Compound  Symmetry  System  Method  Remark  Result  experiment
vacancy-ordered double perovskite rubidium hexachlorotellurate  -  -  DFT-HSE06  -  calculated smallest direct gap 3.689 eV  -
AlFe2B2 MAB phase  -  -  SCAN  -  net moment 0.58 μB/atom  saturation moment per atom = 0.5 μB (orthorhombic AlFe2B2 type, powder, SQUID magnetometry)
Ca4KAsO3  P-6m2  -  DFT-PBE  -  mean electron mass 0.38 m_e  -
Ba2TiSnO6  P4/mmm  -  HSEsol  -  calculated smallest direct gap 3.405 eV  -
B3 zirconium monocarbide  -  -  GW (G0W0@PBE)  -  calculated smallest direct gap 0.510 eV  -
cubic calcium tin oxide  -  -  DFT-PBE  -  volume 13.4 Å³/atom  volume = 10.97 Å³/atom (diffraction)
Ge3Br2I4  P-3m1  +2% biaxial strain in the (0001) plane  rev-vdW-DF2  -  calculated smallest direct gap 1.318 eV  -
ordered GeZr0.5Ti0.5O4  P2  +1.5% biaxial strain in the (001) plane, other dimensions held  DFT-PBE  -  energy relative to the unstrained cell 5.581 meV/atom; mean in-plane stress, positive in tension 5.065 GPa  -
Al2LuYO6  I-42m  on the lattice of LaLuAl2O6  AM05  -  calculated band gap 3.68 eV  -
15R-zinc sulphide  -  -  PET-OMat-S (machine-learned potential)  -  energy relative to the P63mc (form 1) structure 1.00 meV/atom  -
Ni3Pt2Fe  P4/mmm  +2% biaxial strain in the (001) plane  DFT-PBEsol  -  strain normal to the (001) plane -2.959 %  -
KLaCrO4  Cmcm  Amm2 order with 78% unlike pairs  DFT-PBE  -  density 5.240 g/cm³; mean distance to the nearest neighbour 2.098 Å; lattice constant a 5.407 Å; lattice constant b 12.89 Å; lattice constant c 5.348 Å  -
gahnite (zinc aluminate)  -  -  DFT-PBE  -  shear modulus (Hill average) 99.44 GPa; Young's modulus (Hill average) 253.7 GPa; elastic constant C11 273.4 GPa; elastic constant C12 146.2 GPa; elastic constant C44 134.1 GPa  shear modulus = 95.1 GPa (gahnite, Voigt-Reuss-Hill average, Brillouin scattering), Young's modulus = 282 GPa (polycrystal), C11 = 295 GPa (spinel, single crystal, 298 K, Brillouin scattering), C12 = 163 GPa (spinel, single crystal, 298 K, Brillouin scattering), C44 = 139 GPa (spinel, single crystal, 298 K, Brillouin scattering)
ordered Cd0.8Hg0.2S  Imm2  -  DFT (LDA)  -  calculated smallest direct gap 0.752 eV  -
V2CN  R-3m  -  PET-OMAD-S (machine-learned potential)  -  volume 8.6 Å³/atom  -
TiPb2SiO6  P4/mmm  -  DFT-PBEsol  doubtful  mean electron mass 1.37 m_e  -
rutile niobium dioxide  -  -  DFT-PBEsol  -  density 5.939 g/cm³; mean distance to the nearest neighbour 2.012 Å; lattice constant a 4.918 Å; lattice constant c 2.888 Å; mean distance from the Nb site to its 6 nearest neighbours 2.042 Å  density = 5.9 g/cm³ (rutile type), a = 4.846, c = 3.031 Å (rutile, high-temperature form)
SnAl2SrO6  P4/mmm  -  rigid-ion Morse (force field)  without LO-TO splitting  top optical phonon 849 cm-1  -
vacancy-ordered double perovskite rubidium hafnium chloride  Fm-3m  -  DFT-r2SCAN  -  lowest optical phonon at the zone centre (negative if imaginary) 18.97 cm⁻¹  -
Al5GaP6  Pmm2  on the lattice of GaAl5As6  DFT-r2SCAN  without LO-TO splitting  top optical phonon 413 cm-1  -
WMoSe4  -  sheet  DFT-PBEsol  without LO-TO splitting  top optical phonon 337 cm-1  -
ordered Zr0.5Hf0.5O2  P-4m2  -1% biaxial strain in the (001) plane  PET-MAD-S 1.6 (machine-learned potential)  -  energy relative to the unstrained cell 4.171 meV/atom; mean in-plane stress, positive in tension -6.046 GPa  -
ordered PbZr0.5Ti0.5O3  Imm2  -  HSEsol  -  calculated smallest direct gap 4.253 eV  -
AlGa2B2N5  Imm2  -  rVV10  -  lattice constant a 2.930 Å; lattice constant b 14.62 Å; lattice constant c 4.254 Å; density 4.704 g/cm³; mean distance to the nearest neighbour 1.707 Å; shortest distance from Ga to its first shell of neighbours 1.929 Å  -
Ga6SbAs5  P3m1  +3% biaxial strain in the (11-20) plane  DFT-PBEsol  -  lattice constant a 4.138 Å; lattice constant c 20.72 Å; density 5.065 g/cm³; mean distance to the nearest neighbour 2.509 Å; shortest distance from Sb to its first shell of neighbours 2.596 Å; longest distance from Sb to its first shell of neighbours 2.719 Å  -
ordered NaTa0.5Nb0.5O3  Pmm2  at 9 GPa  DFT-r2SCAN  doubtful  hole mass (harmonic mean over directions) 1.543 m_e  -
Ni2RuSi6  P-3m1  +1.6% biaxial strain in the (0001) plane  PET-OMat-S (machine-learned potential)  -  volume 14.2 Å³/atom  -
MgSr2BaGe2O8  P-3m1  -  DFT-r2SCAN  doubtful  hole mass (harmonic mean over directions) 1.763 m_e  -
Mo2LaLiO8  I-4  -  MACE-MPA-0 (machine-learned potential)  -  volume 14.0 Å³/atom  -
Pb2SO5  C2/m  -  DFT-PBE  -  mean electron mass 0.59 m_e  -
ScInO3  C2/m  at 2.5 GPa  DFT-PBEsol  -  static permittivity 17.6  -
WTi2VS8  Cmm2  -  GFN1-xTB (tight binding)  doubtful: it relaxed to a cell whose proportions differ from the given one's by over 8%  volume 18.3 Å³/atom  -